monoclinic RbScTiO4 in P21/m, monoclinic by Slack's formula on r2SCAN+rVV10's elastic constants => lattice thermal conductivity at 300 K from the Slack model 2.7 W m⁻¹ K⁻¹
tetragonal Tm2CuSb4 in P-4m2, tetragonal by r2SCAN meta-GGA => crystallographic density Dx 8.59 g/cm^3, ΔE vs. competing phases 27 meV per atom, Fermi-level density of states 0.34 per eV per atom
tetragonal Tl2CuCoCl6 in I4/m, tetragonal by r2SCAN+U+rVV10 => crystallographic density Dx 5.36 g/cm^3, ΔE vs. competing phases 20 meV per atom
hexagonal MoCo3B2 in P6/mmm, hexagonal by r2SCAN meta-GGA => B0 306 GPa
L12 La3In(100) slab in Pm-3m, cubic by r2SCAN meta-GGA => E_surf 0.80 J/m²
monoclinic PdI2Br2 in P2/c, monoclinic by rev-vdW-DF2 => magnetization M 0.00 μB/atom
trigonal Rb2BaPo2 in P-3m1, trigonal by r2SCAN meta-GGA => ΔEf -1.33 eV per atom
monoclinic NiAcF6 in C2/m, monoclinic by r2SCAN+U => crystallographic density Dx 6.59 g/cm^3, ΔE vs. competing phases -1 meV per atom
Ti2MoSi6 in C222 by r2SCAN meta-GGA => modulus of rigidity (G) 147 GPa, modulus of elasticity 342 GPa
KCdAs in P4/nmm by DFT (PBE) => calculated band-gap energy 0.17 eV
tetragonal Cs3Rb2OBr3 in P4/mmm, tetragonal by r2SCAN+rVV10 => cell volume per atom 40.5 A^3/atom
tetragonal KAg2SbS4 in I-42m, tetragonal by r2SCAN+rVV10 => crystallographic density Dx 4.26 g/cm^3, ΔE vs. competing phases 8 meV per atom, cohesive energy of the solid 3.27 eV per atom
monoclinic Mn7S2Cl10 in P2/m, monoclinic by r2SCAN+U+rVV10 => crystallographic density Dx 3.20 g/cm^3, ΔE vs. competing phases 19 meV per atom
KBa2FeO3 in P4mm by r2SCAN meta-GGA (remark: the magnetic order is undecided) => magnetization M 0.43 μB/atom
CsCl-type thallium(I) iodide in Pm-3m, cubic by HSE06+D3 => calculated min. direct gap 2.48 eV, crystallographic density Dx 7.76 g/cm^3, ΔE vs. competing phases 8 meV per atom; vs measured: density = 7.45 g/cm³ (red cubic); TlI (Cmcm): band gap = 2.79 eV
monoclinic manganese tellurite in Cc, monoclinic by r2SCAN+U => largest atomic magnetic moment 4.18 μ_B, μ0M 0.00 T, min(E_non-FM) − EFM -12 meV per magnetic atom
cubic MgNi4In in F-43m, cubic by r2SCAN meta-GGA => magnetization M 0.00 μB/atom
tetragonal Li4AuGa in I4/mcm, tetragonal, without spin polarization by r2SCAN+rVV10 => cell volume per atom 17.8 A^3/atom
rhombohedral Mn3WO6 in R3, rhombohedral by r2SCAN meta-GGA => magnetization M 0.00 μB/atom
cubic rubidium cadmium fluoride in Pm-3m, cubic by HSE06 hybrid DFT => calculated band-gap energy 5.25 eV
trigonal zinc tungstate in P3121, trigonal by r2SCAN meta-GGA => cell volume per atom 18.1 A^3/atom; vs measured: ZnWO4 (P2/c): volume = 11.03 Å³/atom (diffraction)
cubic Co3Rh in Pm-3m, cubic by r2SCAN meta-GGA => calculated band-gap energy 0.00 eV
monoclinic Rb3LiBe4As4 in Cm, monoclinic, temperature: 300 by Boltzmann equation in PET-MAD, on a structure that the potential relaxed and DFT didn't => relative weight of the Wigner coherence term in κ_lat at 300 K (BTE with an ML interatomic potential) 11 %, fractional four-phonon scattering rate Γ4/Γ_tot of heat-carrying phonons at 300 K from the Boltzmann transport equation (BTE) using an ML interatomic potential 18 %, MFP below which phonons contribute 50% of κ_lat at 300 K (ML potential, BTE) 4.4 nm
hexagonal NbFeB in P-62m, hexagonal by DFT (PBE) => modulus of rigidity (G) 162 GPa, modulus of elasticity 403 GPa
AlSe in R3m by r2SCAN+rVV10 => calculated band-gap energy 1.48 eV
ScOCl in Pmmn by diffusion Monte Carlo on cohesion (with LDA's fixed nodes) => diffusion Monte Carlo cohesive energy 6.02 eV per atom
tetragonal ThAsN in P4/nmm, tetragonal by r2SCAN meta-GGA => ΔEf -1.50 eV per atom
orthorhombic CsLuBiF7 in Imma, orthorhombic by r2SCAN meta-GGA => magnetization M 0.00 μB/atom
hexagonal lanthanum chromate(V) in P6222, hexagonal, gap: HSE06, wavelength: 589, thickness: 500 by r2SCAN+U with independent particles and HSE06's gap, where absorption reaches 1 per μm (remark: by direct transitions alone, 0.33 eV above the indirect gap) => threshold energy hν for an absorption coefficient of 1 per micron 2.36 eV
hexagonal Mn2PoTe in P-6m2, hexagonal by r2SCAN+rVV10 => largest atomic magnetic moment 4.36 μ_B, μ0M 0.00 T, min(E_non-FM) − EFM -148 meV per magnetic atom
orthorhombic LiMnP in Pnma, orthorhombic by r2SCAN meta-GGA => largest atomic magnetic moment 3.68 μ_B, μ0M 0.00 T, min(E_non-FM) − EFM -475 meV per magnetic atom
Li2MnCl4 in Imma by r2SCAN+rVV10 => crystallographic density Dx 2.49 g/cm^3, ΔE vs. competing phases 0 meV per atom, cohesive energy of the solid 3.64 eV per atom